r²SCAN run on TiGe (P6₃/mmc, No. 194) finished: DOS near E_F (about ±0.2 eV) = 0.271 states/eV per atom, direction-averaged ω_p = 1.864 eV, ħω_p,ab = 1.401 eV, Drude ħω_p (c-axis component) = 2.548 eV, direction-averaged ρλ = 54.52 10⁻¹⁶ Ω m², basal-plane ρλ = 83.60 10⁻¹⁶ Ω m²
PET-MAD-S 1.6 (machine-learned potential) run on RuCu₂Al (P3̄m1, No. 164) finished: elastic stiffness coefficient c44 = 60.01 GPa, Poisson's ratio (Voigt–Reuss–Hill average) = 0.324, longitudinal sound speed in the polycrystalline material = 5.395 km s⁻¹, shear sound speed (polycrystalline) = 2.753 km s⁻¹, elastic Debye temperature θ_D = 391.7 K
GGA-PBEsol run on InGa3As4 (P-4m2) (remark: without LO-TO splitting) finished: top zone-centre optical mode = 262 cm^-1
DFT-LDA run on ordered Ta₀.₅Nb₀.₅C (P4/mmm, No. 123) (remark: without LO-TO splitting) finished: top zone-centre optical mode = 619 cm^-1
GGA-PBEsol run on GaBP₂ (P4̄m2, No. 115) finished: elastic Debye temperature θ_D = 617.8 K
revPBE run on Cu (Fm-3m), at 1.5 GPa finished: DOS near E_F (about ±0.2 eV) = 0.286 states/eV per atom, ⟨v_F⟩ = 11.35 10⁵ m/s
GGA-PBE run on Ta3Au (Fm-3m) finished: bulk modulus B_0 = 198 GPa
GGA-PBEsol run on Cd2STe (P-4m2), +0.75% biaxial strain in the (001) plane finished: Voigt–Reuss–Hill shear modulus = 14.95 GPa, VRH-averaged elastic modulus E = 40.71 GPa, elastic stiffness coefficient c11 = 76.20 GPa, elastic stiffness coefficient c12 = 30.30 GPa, elastic stiffness coefficient c13 = 42.64 GPa
PET-OMAD-S (machine-learned potential) run on B2 MgAg (Pm-3m) finished: Voigt–Reuss–Hill shear modulus = 27.13 GPa, VRH-averaged elastic modulus E = 71.72 GPa, elastic stiffness coefficient c11 = 80.30 GPa, elastic stiffness coefficient c12 = 60.40 GPa, elastic stiffness coefficient c44 = 51.66 GPa, maximum zone-centre phonon frequency ω_max of the modelled cell = 254.5 cm^-1; vs experiment: C11 = 87.2 GPa (beta', single crystal, 77 K), C12 = 56.35 GPa (beta', single crystal, 300 K), C44 = 48 GPa (B2, single crystal, 298 K)
GGA-PBEsol run on SrPbSe₂ (P4/mmm, No. 123) (remark: doubtful) finished: energy of mixing ΔE_mix (reference states: SrSe and PbSe, both in space group Fm3̄m) = 0.478 meV/atom
GGA-PBEsol run on rock salt calcium telluride, P = 2 GPa (remark: without LO-TO splitting) finished: top zone-centre optical mode = 178 cm^-1
r²SCAN run on LaB₆ (lanthanum hexaboride) (Pm3̄m, No. 221) finished: average volume per atom = 10.2 A^3/atom; vs experiment: volume = 10.26 Å³/atom (diffraction)
GGA-PBEsol run on KTaO3 (Pm-3m), at 15 GPa finished: wavenumber of the lowest-lying optical phonon at the Brillouin zone centre (negative if imaginary) = 133.2 cm^-1
GGA-PBEsol run on wurtzite cadmium selenide finished: bulk modulus B_0 = 52 GPa; vs experiment: bulk modulus = 53.4 GPa
DFT-LDA run on ordered Hf₀.₇₅Zr₀.₂₅C (Pm3̄m, No. 221) (remark: doubtful: it includes the strain energy of another functional's geometry) finished: energy of mixing ΔE_mix (reference states: ZrC and HfC, both in space group Fm3̄m) = 4.141 meV/atom
GGA-PBE run on wurtzite ZnO (P63mc), at 2.5 GPa finished: average volume per atom = 12.2 A^3/atom; vs experiment: ZnO (P63mc) at ambient pressure: volume = 11.80 Å³/atom (diffraction)
rev-vdW-DF2 run on WRuSi (F-43m) finished: average volume per atom = 16.4 A^3/atom
GGA-PBEsol run on K₂HBr (P4/mmm, No. 123) finished: direction-averaged optical dielectric constant = 2.703, direction-averaged n(0) = 1.644, signed birefringence (n_ε − n_ω) = -0.004
GGA-PBE run on Ca₃GeAs (Pm3̄m, No. 221) finished: bulk modulus B_0 = 32 GPa
r²SCAN run on hcp hafnium finished: average volume per atom = 22.4 A^3/atom; vs experiment: volume = 22.35 Å³/atom (diffraction)
r²SCAN run on LiZnN (lithium zinc nitride) (F4̄3m, No. 216) finished: average volume per atom = 9.6 A^3/atom; vs experiment: volume = 9.67 Å³/atom (diffraction)
GGA-PBE run on LaAg₃B₂ (P6/mmm, No. 191) finished: average volume per atom = 16.3 A^3/atom
MACE-MPA-0 (machine-learned potential) run on B1 strontium sulfide, ε_[001] = +0.5%, uniaxial finished: energy difference ΔE with respect to the unstrained lattice = 0.217 meV/atom, longitudinal stress in uniaxial tension (+) or compression (−) = 0.491 GPa
GGA-PBEsol run on W₃Nb (Pm3̄m, No. 221) finished: DOS near E_F (about ±0.2 eV) = 1.422 states/eV per atom, ⟨v_F⟩ = 3.515 10⁵ m/s
GGA-PBE run on rock-salt TaC (Fm-3m), +1.6% biaxial strain in the (001) plane finished: DOS near E_F (about ±0.2 eV) = 0.332 states/eV per atom, ⟨v_F⟩ = 9.212 10⁵ m/s, energy difference ΔE with respect to the unstrained lattice = 12.61 meV/atom, mean in-plane stress σ_∥ (positive = tensile) = 11.66 GPa, direction-averaged ω_p = 8.170 eV, ħω_p,ab = 8.140 eV; vs experiment: unstrained TaC (Fm-3m): plasma energy = 7.9 eV (fit to optical phase data)
PET-OMAD-S (machine-learned potential) run on Rb3AgCl4 (Pm-3m) (remark: doubtful: the cell and its end members may not have kept one structure) finished: energy of mixing ΔE_mix (reference states: RbCl and AgCl, both in space group Fm3̄m) = 111.4 meV/atom
HSE06@PBE run on GaAl₂PAs₂ (P3m1, No. 156) finished: calculated lowest direct bandgap = 2.164 eV
PW91 run on delta-Al₃Ni₂, +3% strain along [0001], no Poisson relaxation (remark: doubtful) finished: energy difference ΔE with respect to the unstrained lattice = 10.53 meV/atom
PBE0 run on Li₂Se (lithium selenide) (Fm3̄m, No. 225), cell parameters taken from Li₂S finished: calculated VBM–CBM gap = 4.36 eV
r²SCAN run on B2 ScRu, +1% biaxial strain parallel to (001) (remark: without LO-TO splitting) finished: top zone-centre optical mode = 209 cm^-1
rev-vdW-DF2 run on zinc blende aluminum phosphide finished: average volume per atom = 20.7 A^3/atom
GGA-PBEsol run on TlCu2Se2 (I4/mmm) finished: elastic stiffness coefficient c33 = 62.80 GPa, elastic stiffness coefficient c44 = 19.17 GPa, Poisson's ratio (Voigt–Reuss–Hill average) = 0.313, longitudinal sound speed in the polycrystalline material = 3.010 km s⁻¹, shear sound speed (polycrystalline) = 1.572 km s⁻¹, elastic Debye temperature θ_D = 192.2 K